Computed values

Task: estimate the revTPSS result for kosmochlor (NaCrSi₂O₆).
Answer: spin magnetic moment μS on the chromium atom 2.35 μB
When NaCrSi2O6 (C2/c) is measured, the ordered moment is 2.3 μB (for Cr).

Task: estimate the G0W0 from r2SCAN, plus r2SCAN's shift by spin-orbit coupling result for alpha-GeSe [Pnma] (geometry: r2SCAN-rVV10).
Answer: calculated minimum direct energy gap 1.51 eV
Experimentally, GeSe (Pnma) has a smallest direct gap of 1.15 eV (single crystal, room-temperature absorption).

Task: estimate the vdW-DF3-opt2 result for GdRh₂Si₂ [I4/mmm].
Answer: lattice parameter along the a axis 4.050 Å and lattice parameter c 10.006 Å
Experimentally, it has a = 4.042, c = 9.986 Å (ThCr2Si2-type tetragonal, powder X-ray diffraction).

Task: estimate the B3LYP result for monoclinic Ga2S3 [Cc].
Answer: atomic volume 24 A^3/atom
Experiment gives it a volume of 21.34 Å³/atom (294 K, diffraction).

Q: What does BLYP give for post-perovskite CaPtO₃?
A: The calculated E_gap is 1.2 eV.

Task: estimate the DD-r2SCANH with spin-orbit coupling result for K2CuIn3Se6 [C2/c] (on the r2SCAN+rVV10 structure).
Answer: calculated minimum direct energy gap 2.18 eV

Task: estimate the vdW-DF3-opt2 result for RuIn3 [P42/mnm].
Answer: atomic volume 23 A^3/atom

Task: estimate the rev-vdW-DF2 result for CsCl-type LuPd [Pm-3m].
Answer: net magnetization 0.0 μ_B/atom